Formula	Space group	System	Method	Remark	Result	experimental value
Cs₂K₃NaH₄Cl₂	C2	-	HSE06	doubtful: it includes the strain energy of another functional's geometry	energy of formation -0.80 eV per atom	-
CdRhNiPb	F-43m	-	PBEsol	without LO-TO splitting	top optical phonon 165 cm⁻¹	-
Fe-Pd-Ni compound FePdNi	I4mm	-	PBEsol	-	volume 12.2 Å³ per atom	-
Rb₂Mg₂AsSb	P4mm	-	PET-MAD-S 1.6 (machine-learned potential)	-	energy of formation -0.78 eV per atom	-
strontium silver sulfide (SrAg₂S₂)	I4/mmm	-	PBEsol	-	elastic constant C33 115.3 GPa; elastic constant C44 6.95 GPa; Poisson's ratio (Hill average) 0.377	-
half-Heusler ZrRhSb	-	+0.5% equibiaxial strain in (110)	PET-MAD-S 1.6 (machine-learned potential)	-	volume 20.9 Å³ per atom	-
Ta-Nb compound Ta₂Nb₇	C2/m	-1% equibiaxial strain in (100)	r2SCAN	-	longest distance from Nb to its first shell of neighbours 3.343 Å; strain normal to the (100) plane 1.432 %	-
rubidium sodium indium bromide (RbNaIn₂Br₄)	P2/m	-	PBEsol	-	mean electron mass 0.38 electron masses	-
CF₅NS₂	P1̄	external pressure of 1 GPa	rVV10	without LO-TO splitting	top optical phonon 1877 cm⁻¹	-
double perovskite barium magnesium tungstate	-	-	LDA	-	volume 12.8 Å³ per atom	volume = 13.35 Å³/atom (diffraction)
HgZn₃Se₂Te₂	P3m1	under uniaxial strain of +1.5% in the [112̄0] direction	r2SCAN	without LO-TO splitting	top optical phonon 215 cm⁻¹	-
Pt₄Si₃Ge₅	P4̄3m	-	LDA	-	density of states within about 0.4 eV of the Fermi level 0.366 states/eV per atom	-
KHCl2	R-3m	-	DD-r2SCANH	-	calculated smallest direct gap 9.220 eV	-
Pd-Cu-Zn compound Pd₂CuZn	P4mm	-	PBEsol	without LO-TO splitting	top optical phonon 232 cm⁻¹	-
cadmium zinc telluride (Cd₂Zn₃Te₅)	I4̄m2	+1.2% [100]/[001] shear strain	MACE-MPA-0 (machine-learned potential)	-	lowest optical phonon at the zone centre (negative if imaginary) 30.30 cm⁻¹	-
copper cadmium titanium sulfide (Cu₂CdTiS₄)	I4̄2m	under uniaxial strain of -0.5% in the [100] direction	PBEsol	doubtful	static permittivity 14.7	-
Ti-Ag-Al compound Ti₂AgAl₈	P4/mmm	-	WC	-	density of states within about 0.4 eV of the Fermi level 0.420 states/eV per atom	-
In₃Al₂As₃Sb₂	R3m	-	PBEsol	without LO-TO splitting	top optical phonon 352 cm⁻¹	-
strontium copper oxide (SrCu₂O₂)	I4₁/amd	under uniaxial strain of +1% in the [001] direction	optB86b-vdW	-	volume 14.6 Å³ per atom	-
zirconium(IV) oxide	C2/m	in the TiO₂ lattice	RS-DDH	-	calculated smallest direct gap 6.301 eV	unstrained ZrO2 (monoclinic, P21/c): smallest direct gap = 5.3 eV (electron energy loss spectroscopy)
rhombohedral La₂MnNiO₆	R3̄	-	PBEsol	without LO-TO splitting	top optical phonon 641 cm⁻¹	-
Hg4SSe2Te	P-4m2	on the lattice of Cd4SSe2Te	HSE06	doubtful: the k-mesh, or the interpolation on it, may be too coarse	calculated band gap 0.16 eV	-
Ti-Ta-Ir compound TiTaIr₂	Pm	-	HSE06	-	calculated band gap 0.00 eV	-
CuInPd	P21/m	-	MACE-MPA-0 (machine-learned potential)	-	shear modulus (Hill average) 31.20 GPa; Young's modulus (Hill average) 85.84 GPa; Poisson's ratio (Hill average) 0.376; longitudinal speed of sound in a polycrystal 3.997 km/s; transverse speed of sound in a polycrystal 1.784 km/s; elastic Debye temperature 237.4 K	-
ScBrI₂	C2/m	-	DSH	-	calculated smallest direct gap 3.276 eV	-
In₂AlNP₂	P3m1	-	PET-MAD-S 1.6 (machine-learned potential)	-	bulk modulus 87 GPa	-
calcium tantalum niobium arsenide (Ca₄TaNbAs₆)	C2	-	r2SCAN	-	density of states within about 0.4 eV of the Fermi level 0.156 states/eV per atom	-
La-Pt-Al compound LaPt₅Al₂	I4/mmm	-	vdW-DF3-opt2	-	volume 16.6 Å³ per atom	-
TiO2-II	Pbcn	-	PBEsol	-	lowest optical phonon at the zone centre (negative if imaginary) 145.1 cm⁻¹; mean electronic relative permittivity 7.439; long-wavelength refractive index (mean over directions) 2.728	TiO2 (anatase, I41/amd): refractive index = 2.55 (in air); TiO2 (rutile, P42/mnm): electronic permittivity = 7 (single crystal, direction not clearly stated)
yttrium hafnium nitride (YHfN)	P6̄m2	-	HSE06	-	lowest optical phonon at the zone centre (negative if imaginary) 58.50 cm⁻¹	-
CaLaCuGa	F-43m	-	PBEsol+SOC	-	density of states within about 0.2 eV of the Fermi level 0.700 states/eV per atom	-
Mg4ZnCd3Ga4	P-43m	-	HSE06	-	energy of formation 0.02 eV per atom	-